{"compound": "Ti5MoCo4", "space_group": "No. 123", "system": "-0.75% biaxial strain in the (110) plane", "method": "EAM (force field)", "volume per atom [Å^3/atom]": 14.6}
{"compound": "Ta2TiSi3C6", "space_group": "No. 156", "method": "r2SCAN+D3(BJ)", "volume per atom [Å^3/atom]": 11.9}
{"compound": "Nb2V3Fe", "space_group": "No. 166", "system": "+3% biaxial strain in the (0001) plane", "method": "MS1", "volume per atom [Å^3/atom]": 14.8}
{"compound": "Rb2ZrBr6", "space_group": "No. 225", "method": "r2SCAN", "volume per atom [Å^3/atom]": 34.7}
{"compound": "AgAlS2", "space_group": "P-4m2", "system": "at 0.5 GPa", "method": "PBEsol", "volume per atom [Å^3/atom]": 20.5, "experiment": "AgAlS2 (P3m1) at ambient pressure: volume 18.14 Å³/atom (diffraction)"}
{"compound": "β-beryllium monoxide", "system": "-1% uniaxial strain along [110]", "method": "MN15", "volume per atom [Å^3/atom]": 7.1, "experiment": "unstrained BeO (P42/mnm): volume 6.97 Å³/atom (diffraction)"}
{"compound": "La2GaSi3", "space_group": "No. 5", "method": "HSE06", "volume per atom [Å^3/atom]": 21.9}
{"compound": "TiRh2", "space_group": "Cmmm", "method": "PET-OMat-S (machine-learned potential)", "volume per atom [Å^3/atom]": 14.5}
{"compound": "SrHfIrAl", "space_group": "F-43m", "method": "r2SCAN", "volume per atom [Å^3/atom]": 19.1}
{"compound": "Ti3C2Ge", "space_group": "No. 194", "system": "+0.8% biaxial strain in the (0001) plane", "method": "r2SCAN", "volume per atom [Å^3/atom]": 12.4}
{"compound": "cubic cadmium(II) telluride", "system": "+4.5% uniaxial strain along [110]", "method": "LDA", "volume per atom [Å^3/atom]": 34.0, "experiment": "unstrained CdTe (F-43m): volume 34.01 Å³/atom (diffraction)"}
{"compound": "Heusler FeCo2Ga", "method": "CHGNet 0.3.0 (machine-learned potential)", "volume per atom [Å^3/atom]": 11.7, "experiment": "volume 11.80 Å³/atom (diffraction)"}
{"compound": "Nb2GaC", "space_group": "R-3m", "method": "MS-PBEl", "volume per atom [Å^3/atom]": 14.6}
{"compound": "FeCu4S4", "space_group": "I-42m", "method": "r2SCAN", "volume per atom [Å^3/atom]": 16.6}
{"compound": "ordered Ge0.25Si0.75O2", "space_group": "No. 65", "method": "PET-OMAD-S (machine-learned potential)", "volume per atom [Å^3/atom]": 8.2}
{"compound": "SrMg3SnN4", "space_group": "No. 8", "system": "+0.75% biaxial strain in the (001) plane", "method": "rMS-RPBEl", "volume per atom [Å^3/atom]": 14.7}
{"compound": "ScPd2Sb", "space_group": "I4/mmm", "method": "r2SCAN+SOC", "volume per atom [Å^3/atom]": 17.7}
{"compound": "ordered PbSi0.25Ge0.75", "space_group": "No. 156", "method": "SevenNet-0 (machine-learned potential)", "volume per atom [Å^3/atom]": 33.8}
{"compound": "Sn5GeSi3C", "space_group": "Cm", "system": "-3% biaxial strain in the (001) plane", "method": "r2SCAN", "volume per atom [Å^3/atom]": 24.0}
{"compound": "divanadium pentoxide", "space_group": "No. 2", "system": "+2% uniaxial strain along [100]", "method": "HSE06+D3(BJ)", "volume per atom [Å^3/atom]": 13.0, "experiment": "unstrained V2O5 (Pmmn): volume 12.65 Å³/atom (diffraction)"}
{"compound": "SnFe3Ge2", "space_group": "No. 191", "system": "-0.5% uniaxial strain along [11-20]", "method": "r2SCAN", "volume per atom [Å^3/atom]": 15.7}
{"compound": "Ga2TeSSe", "space_group": "No. 9", "method": "PBEsol+D3(BJ)", "volume per atom [Å^3/atom]": 26.5}
{"compound": "FeMn3PtNi4", "space_group": "Imm2", "method": "PBEsol", "remark": "not the ground state", "volume per atom [Å^3/atom]": 11.6}
{"compound": "Ti2W5", "space_group": "No. 166", "method": "PBEsol", "volume per atom [Å^3/atom]": 15.5}